Simulation summary

HfSe₄Sn, isolated sheet, -1% uniaxial strain along a shortest lattice vector by LDA => density of states N(E) averaged over approximately E_F ± 0.2 eV 0.204 states/eV per atom
B₄ScTa in Pmmm, #47 by optB88-vdW => density of states N(E) averaged over approximately E_F ± 0.2 eV 0.113 states/eV per atom
Co₅FeMnPt in Pmmm, #47, -2% uniaxial strain along [010] by PBEsol => density of states N(E) averaged over approximately E_F ± 0.2 eV 1.248 states/eV per atom, spin polarisation near the Fermi level -38.89 %, largest single-site spin moment (m_max) 2.937 μ_B
TaMoC2 in P4/mmm by r2SCAN => density of states N(E) averaged over approximately E_F ± 0.2 eV 0.437 states/eV per atom, average Fermi velocity 7.251 10⁵ m/s
delta′-niobium(III) nitride, +2.4% uniaxial strain along [0001] by PBEsol => density of states N(E) averaged over approximately E_F ± 0.2 eV 0.194 states/eV per atom, average Fermi velocity 4.304 10⁵ m/s, strain energy E_s 10.42 meV/atom, uniaxial stress (tension positive) 13.50 GPa
ordered Co₂Si₀.₅Ge₀.₅ in P6̄m2, #187 by PW91 => density of states N(E) averaged over approximately E_F ± 0.2 eV 0.940 states/eV per atom
rock salt hafnium(III) nitride in Fm3̄m, #225 by AM05 => density of states N(E) averaged over approximately E_F ± 0.2 eV 0.298 states/eV per atom, average Fermi velocity 11.09 10⁵ m/s
Rh₂Si₂Th in I4/mmm, #139, +2.4% biaxial strain in the (100) plane by r²SCAN+rVV10 => density of states N(E) averaged over approximately E_F ± 0.2 eV 0.490 states/eV per atom, strain energy E_s 16.88 meV/atom, average in-plane normal stress (+ tensile, − compressive) 6.404 GPa
NbSe₂ (niobium(IV) selenide), isolated sheet, +1.5% uniaxial strain in its plane, at right angles to a shortest lattice vector by PBE => density of states N(E) averaged over approximately E_F ± 0.2 eV 0.917 states/eV per atom, strain energy E_s 1.808 meV/atom, uniaxial stress as force per unit width (positive for tension) 1.149 N/m
HgSeSnTe in Pmm2, #25, +1.5% uniaxial strain along [010] by r2SCAN => density of states N(E) averaged over approximately E_F ± 0.2 eV 0.186 states/eV per atom, average Fermi velocity 7.066 10⁵ m/s, strain energy E_s 1.565 meV/atom, uniaxial stress (tension positive) 1.223 GPa
β-MoGe2 in I4/mmm, +1% biaxial strain in the (001) plane by PBE => density of states N(E) averaged over approximately E_F ± 0.2 eV 0.240 states/eV per atom, average Fermi velocity 3.766 10⁵ m/s, strain energy E_s 3.160 meV/atom, average in-plane normal stress (+ tensile, − compressive) 3.509 GPa
ScTaSbP in P-6m2 by PBEsol => density of states N(E) averaged over approximately E_F ± 0.2 eV 0.392 states/eV per atom
AlGa₃N₂P₂ in P3m1, #156, -2% biaxial strain in the (11-20) plane by PBE => density of states N(E) averaged over approximately E_F ± 0.2 eV 0.068 states/eV per atom
Cu4Al3 in C2/m, +2% biaxial strain in the (001) plane by WC => density of states N(E) averaged over approximately E_F ± 0.2 eV 0.269 states/eV per atom
AlC₂CdTi₄ in P6̄m2, #187, -0.8% biaxial strain in the (10-10) plane by AM05 => density of states N(E) averaged over approximately E_F ± 0.2 eV 0.511 states/eV per atom
AlB2-type niobium diboride by SCAN => density of states N(E) averaged over approximately E_F ± 0.2 eV 0.316 states/eV per atom, average Fermi velocity 8.609 10⁵ m/s
C₂ScV in R3̄m, #166, -0.75% biaxial strain in the (0001) plane by LDA => density of states N(E) averaged over approximately E_F ± 0.2 eV 0.213 states/eV per atom, average Fermi velocity 4.107 10⁵ m/s, strain energy E_s 1.774 meV/atom, average in-plane normal stress (+ tensile, − compressive) -3.676 GPa
LiPd₂Sn₂ in P4/nmm, #129 by PBEsol (remark: doubtful) => density of states N(E) averaged over approximately E_F ± 0.2 eV 0.389 states/eV per atom
LuTe₂ in P4/nmm, #129 by PBEsol => density of states N(E) averaged over approximately E_F ± 0.2 eV 0.172 states/eV per atom
Bi₂O₂Te (bismuth oxytelluride) in I4/mmm, #139 by PBEsol => density of states N(E) averaged over approximately E_F ± 0.2 eV 0.045 states/eV per atom
CoO₄V in Cmmm, #65 by LDA => density of states N(E) averaged over approximately E_F ± 0.2 eV 0.514 states/eV per atom
AgCuCoSn in R3m by AM05 => density of states N(E) averaged over approximately E_F ± 0.2 eV 0.934 states/eV per atom, spin polarisation near the Fermi level -60.50 %, largest single-site spin moment (m_max) 1.383 μ_B
ordered Nb₀.₅Ta₀.₅Si in Immm, #71 by PBEsol => density of states N(E) averaged over approximately E_F ± 0.2 eV 0.468 states/eV per atom, average Fermi velocity 7.523 10⁵ m/s
BaCuGaH₆ in F4̄3m, #216 by PBEsol => density of states N(E) averaged over approximately E_F ± 0.2 eV 0.125 states/eV per atom
β-MnO2 in P42/mnm by PBE => density of states N(E) averaged over approximately E_F ± 0.2 eV 0.189 states/eV per atom, largest single-site spin moment (m_max) 2.509 μ_B [expt.: ordered moment = 2.34 μB (for Mn)]
AuCu3-type In₃Sc, +2% biaxial strain in the (001) plane by PBEsol => density of states N(E) averaged over approximately E_F ± 0.2 eV 0.492 states/eV per atom, average Fermi velocity 6.023 10⁵ m/s, strain energy E_s 6.348 meV/atom, average in-plane normal stress (+ tensile, − compressive) 2.289 GPa
Mn₃Sn in P6₃/mmc, #194, spins alternating (0001) planes by LAK => density of states N(E) averaged over approximately E_F ± 0.2 eV 0.667 states/eV per atom, largest single-site spin moment (m_max) 4.011 μ_B, energy referenced to the solution from a ferromagnetic initial guess 69.56 meV per Mn atom [expt.: Mn3Sn (P63/mmc): ordered moment = 3 μB (for Mn, by neutron diffraction)]
Au5Sn in R32, -1.5% uniaxial strain along [1-100] by PBE => density of states N(E) averaged over approximately E_F ± 0.2 eV 0.283 states/eV per atom, strain energy E_s 0.581 meV/atom, uniaxial stress (tension positive) -0.863 GPa
HfO₄W in Cmmm, #65 by PBEsol => density of states N(E) averaged over approximately E_F ± 0.2 eV 0.723 states/eV per atom
Hf₂N₄RuZr in Pmmm, #47, on the lattice of Hf2TiRuN4 by SCAN => density of states N(E) averaged over approximately E_F ± 0.2 eV 0.330 states/eV per atom
Ag₃In₂Sn₂ in C2/m, #12, +0.75% shear strain between [100] and [010] by r2SCAN => density of states N(E) averaged over approximately E_F ± 0.2 eV 0.316 states/eV per atom
CNi₃Zn in Pm3̄m, #221 by LAK => density of states N(E) averaged over approximately E_F ± 0.2 eV 0.815 states/eV per atom